compound & space group & system & functional & remark & result & measured \\
\hline
NbPt5Zn2 & I4/mmm & - & r2SCAN meta-GGA & - & electronic density of states near the Fermi level (within about 0.2 eV) 0.369 states/eV per atom & - \\
CrI3 & Pm-3m & - & r2SCAN meta-GGA & - & electronic density of states near the Fermi level (within about 0.2 eV) 1.162 states/eV per atom; average Fermi velocity 2.126 10⁵ m/s; spin polarization near E_F 84.56 %; largest local spin magnetic moment μ_spin 4.002 Bohr magnetons & CrI3 (R-3): ordered moment 3 μB (for Cr, 4 K, neutron powder diffraction) \\
Ti2NbAl & P4/mmm & - & DFT (PBEsol) & - & electronic density of states near the Fermi level (within about 0.2 eV) 1.059 states/eV per atom; average Fermi velocity 3.343 10⁵ m/s; Voigt–Reuss–Hill shear modulus 54.85 GPa; modulus of elasticity (Hill average) 144.1 GPa; C11 176.1 GPa; C12 120.4 GPa & - \\
TiPdZn6 & C2/m & - & r2SCAN meta-GGA & - & electronic density of states near the Fermi level (within about 0.2 eV) 0.521 states/eV per atom & - \\
Ni3Cu3Ga2 & Pmmm & - & AM05 & - & electronic density of states near the Fermi level (within about 0.2 eV) 0.356 states/eV per atom & - \\
TaMo2 & Cmmm & cell parameters taken from TaNb2 & r2SCAN meta-GGA & - & electronic density of states near the Fermi level (within about 0.2 eV) 0.522 states/eV per atom & - \\
CuZr & Cm & -1.5% uniaxial strain along [001] & DFT (PBEsol) & - & electronic density of states near the Fermi level (within about 0.2 eV) 0.988 states/eV per atom; strain energy per atom -0.225 meV/atom; uniaxial tensile stress (negative in compression) -0.116 GPa & - \\
CSi4 & Imm2 & biaxial ε_∥ = +4.5%, (001) plane & r2SCAN meta-GGA & doubtful: the k-mesh, or the interpolation on it, may be too coarse & electronic density of states near the Fermi level (within about 0.2 eV) 0.036 states/eV per atom & - \\
Fe2Si & P-3m1 & uniaxial ε_[0001] = +1.6%, ε_⊥ = 0 & DFT-LDA & - & electronic density of states near the Fermi level (within about 0.2 eV) 0.656 states/eV per atom; spin polarization near E_F 38.43 %; largest local spin magnetic moment μ_spin 2.448 Bohr magnetons; MAE (positive for easy axis) -0.043 meV/atom; magnetocrystalline anisotropy energy density (positive for an easy axis) -0.664 MJ/m³; orbital moment m_orb of the most strongly magnetic element 0.016 Bohr magnetons & - \\
Fe7Pb & I4/mmm & - & SCAN & - & electronic density of states near the Fermi level (within about 0.2 eV) 0.584 states/eV per atom; spin polarization near E_F -39.23 %; largest local spin magnetic moment μ_spin 2.735 Bohr magnetons & - \\
Ru2RhAl4 & R-3m & - & DFT (PBEsol) & - & electronic density of states near the Fermi level (within about 0.2 eV) 0.412 states/eV per atom; Voigt–Reuss–Hill shear modulus 67.05 GPa; modulus of elasticity (Hill average) 178.0 GPa; C11 288.7 GPa; C12 124.5 GPa; C13 108.4 GPa & - \\
Ti2TaAl & P4/mmm & - & WC & - & electronic density of states near the Fermi level (within about 0.2 eV) 1.035 states/eV per atom; average Fermi velocity 3.377 10⁵ m/s & - \\
PdFe8Pt & Cmmm & - & DFT (PBEsol) & - & electronic density of states near the Fermi level (within about 0.2 eV) 0.918 states/eV per atom; spin polarization near E_F -4.98 %; largest local spin magnetic moment μ_spin 2.640 Bohr magnetons & - \\
Ti2Rh2GaAl & P-6m2 & - & HSE06 hybrid DFT & - & electronic density of states near the Fermi level (within about 0.2 eV) 0.474 states/eV per atom & - \\
Cr3Si-type Nb3Si & - & biaxial ε_∥ = -0.75%, (001) plane & r2SCAN meta-GGA & - & electronic density of states near the Fermi level (within about 0.2 eV) 1.216 states/eV per atom; strain energy per atom 1.508 meV/atom; mean biaxial stress (tension positive) -2.172 GPa & - \\
LaPtAl & C2/m & cell parameters taken from LaNiAl & HSE06 hybrid DFT & - & electronic density of states near the Fermi level (within about 0.2 eV) 0.365 states/eV per atom & - \\
ErZrCo2 & Fm-3m & biaxial ε_∥ = -3%, (110) plane & DFT (PBEsol) & doubtful & electronic density of states near the Fermi level (within about 0.2 eV) 1.938 states/eV per atom; average Fermi velocity 1.371 10⁵ m/s; spin polarization near E_F -64.74 %; strain energy per atom 18.56 meV/atom & - \\
La2W & I4/mmm & - & AM05 & - & electronic density of states near the Fermi level (within about 0.2 eV) 1.280 states/eV per atom; average Fermi velocity 3.283 10⁵ m/s & - \\
Ta2VWN4 & P3m1 & biaxial ε_∥ = -3.6%, (0001) plane & DFT-LDA & - & electronic density of states near the Fermi level (within about 0.2 eV) 0.235 states/eV per atom & - \\
WIrCu4 & F-43m & - & DFT-LDA & - & electronic density of states near the Fermi level (within about 0.2 eV) 0.585 states/eV per atom; Voigt–Reuss–Hill shear modulus 121.0 GPa; modulus of elasticity (Hill average) 318.1 GPa; C11 457.1 GPa; C12 199.3 GPa; C44 116.1 GPa & - \\
BaNiGe2 & Cmcm & on the lattice of BaNiSn2 & vdW-DF3-opt2 & - & electronic density of states near the Fermi level (within about 0.2 eV) 0.750 states/eV per atom & - \\
UFe2Ge2 & I4/mmm & - & DFT (PBEsol) & doubtful & electronic density of states near the Fermi level (within about 0.2 eV) 1.298 states/eV per atom & - \\
Y2Fe2In & Cmmm & biaxial ε_∥ = +0.8%, (010) plane & optPBE-vdW & - & electronic density of states near the Fermi level (within about 0.2 eV) 0.977 states/eV per atom; strain energy per atom 1.046 meV/atom; mean biaxial stress (tension positive) 1.079 GPa & - \\
CrMoN2 & P4/mmm & 9 GPa & DFT (PBEsol) & - & electronic density of states near the Fermi level (within about 0.2 eV) 0.716 states/eV per atom; average Fermi velocity 3.927 10⁵ m/s; spin polarization near E_F 7.82 %; largest local spin magnetic moment μ_spin 2.170 Bohr magnetons & - \\